[r²SCAN] ScPd2Li (space group Fm-3m), with the lattice vectors of ScPd2Pb: mean distance to the nearest neighbour = 2.879 Å, mean distance from the Li site to its 8 nearest neighbours = 2.879 Å
[GGA-PBEsol] SrIrPb (space group P4/nmm), under 4 GPa: lattice constant a = 4.471 Å, lattice constant c = 7.261 Å, density = 11.14 g/cm³, mean distance to the nearest neighbour = 2.885 Å, mean distance from the Sr site to its 8 nearest neighbours = 3.200 Å
[GGA-PBEsol] Hf2AlN (space group R3m): formation energy = -1.2 eV/atom
[HSE] Cu3In2Sn3 (space group R-3m) (remark: doubtful: it relaxed to a cell whose proportions differ from the given one's by over 8%): lowest optical phonon at the zone centre (negative if imaginary) = -60.47 cm⁻¹
[CHGNet 0.3.0 (machine-learned potential)] rhombohedral barium bismuth oxide (space group R-3), [0001] axis strained uniaxially by -2%: volume = 17 Å³/atom [lab value: unstrained BaBiO3 (R-3): volume = 16.52 Å³/atom (diffraction)]
[HSE] BaZrPbO5 (space group C2/c): calculated smallest direct gap = 2.669 eV, median energy of the optical transitions = 8.602 eV
[DFT-LDA] ZrOs2Sn (space group Fm-3m): volume = 17 Å³/atom
[EAM (force field)] FePdNi (space group Imm2) (remark: without LO-TO splitting): highest zone-center phonon = 238 cm-1
[r²SCAN] Be3Zn2CdSe3Te3 (space group Cm): electron effective mass = 0.21 m_e
[GGA-PBEsol] Sr3Ta2O8 (space group R-3m), [1-100] axis strained uniaxially by -1% (remark: doubtful: the cells may differ in a second way, such as a distortion that only some of them made, so their differences needn't come from the stated change): hole mass (harmonic mean over directions) = 2.234 m_e, energy relative to the unstrained cell = -0.010 meV/atom, uniaxial stress, positive in tension = -0.900 GPa
[r²SCAN] B2 CaCd (space group Pm-3m): density of states within about 0.2 eV of the Fermi level = 0.599 states/eV per atom, mean Fermi velocity = 7.874 10⁵ m/s, energy relative to the Pnma structure = -43.11 meV/atom
[HSE] Na2Cu2CaBi2 (space group R-3m): volume = 25 Å³/atom
[BEEF-vdW] Co2GaGe (space group Fm-3m), on the lattice of Co2AlGe: elastic constant C12 = 146.6 GPa, elastic constant C44 = 59.60 GPa, largest spin moment on one atom = 0.655 μB, Poisson's ratio (Hill average) = 0.356, longitudinal speed of sound in a polycrystal = 5.397 km/s, transverse speed of sound in a polycrystal = 2.553 km/s
[r²SCAN] Zn7PbSe7Te (space group P3m1): hole mass (harmonic mean over directions) = 0.364 m_e
[r2SCAN+D4] C8H4As2 (space group P2_1/c), under 4 GPa: volume = 12 Å³/atom
[GGA-PBEsol] CrFe6Ge6 (space group P6/mmm): volume = 13 Å³/atom